Formula, Space group, System, Method, Remark, Result, measured
Ti2InC, P63/mmc, "Cd substituting for In, 1 in 8", r2SCAN, -, lattice constant a 3.126 Å; lattice constant c 14.19 Å; mean distance from the doped site to its 12 nearest neighbours 3.080 Å; change in volume per atom -0.017 %, -
Ag3Se2Tl, No. 12, -, PBE, -, mean electron mass 0.22 electron masses, -
4H-CSi, No. 186, -, PET-OMat-S+D3(BJ) (machine-learned potential), -, volume 10 Å³ per atom, CSi (R3m): volume = 10.34 Å³/atom (diffraction)
As3Ga7PSb3, No. 1, -, PBE, -, bulk modulus 52 GPa, -
Al4CuTi, No. 139, -, PBEsol, -, lattice constant a 6.328 Å; lattice constant c 5.481 Å, -
(110) rutile-type O2Si surface, -, 8.9-Å-thick slab, WC, -, electron affinity 4.2 eV, O2Si (amorphous): electron affinity = 0.9 eV (298 K)
(001) GeO4Zr surface, No. 88, 5.3-Å-thick slab, r2SCAN, -, surface energy 1.1 J/m², -
CaIn2Si2, P4mm, "Mg substituting for In, 25% Mg", r2SCAN, doubtful, density of states within about 0.4 eV of the Fermi level 0.277 states/eV per atom, -
(001) Co2Cu3 surface, No. 71, 18.9-Å-thick slab, PBEsol, -, work function 4.5 eV, -
(100) ferroelectric orthorhombic O2Zr surface, -, 10.5-Å-thick slab, PBE, -, electron affinity 3.7 eV, O2Zr (phase not stated): electron affinity = 2.07 eV
(11-20) ordered Sn0.25Si0.75 surface, No. 156, H-terminated 4.0 Å slab, HSE06, -, ionization potential 6.0 eV, -
Sn3S2O4, -, sheet, PBE, -, ionization potential 7.5 eV, -
Ge2Si3Sn, No. 156, "Sn-site Sb, 1-in-4 replacement", PBEsol, -, substitution energy 0.4 eV, -
Fe2TeSO8F2, C2, "neutral O vacancy (site 3 of 4), 28-atom cell", PBE, -, net spin moment of the cell 0.000 μB; largest spin moment on one atom 4.099 μB, -
Mo, No. 229, -, LDA, -, density of states within about 0.2 eV of the Fermi level 0.638 states/eV per atom; mean Fermi velocity 7.865 10⁵ m/s, -
GaInSeTe, No. 160, "2D sheet, N = 2 layers", r²SCAN+rVV10, doubtful, electron affinity 4.5 eV, -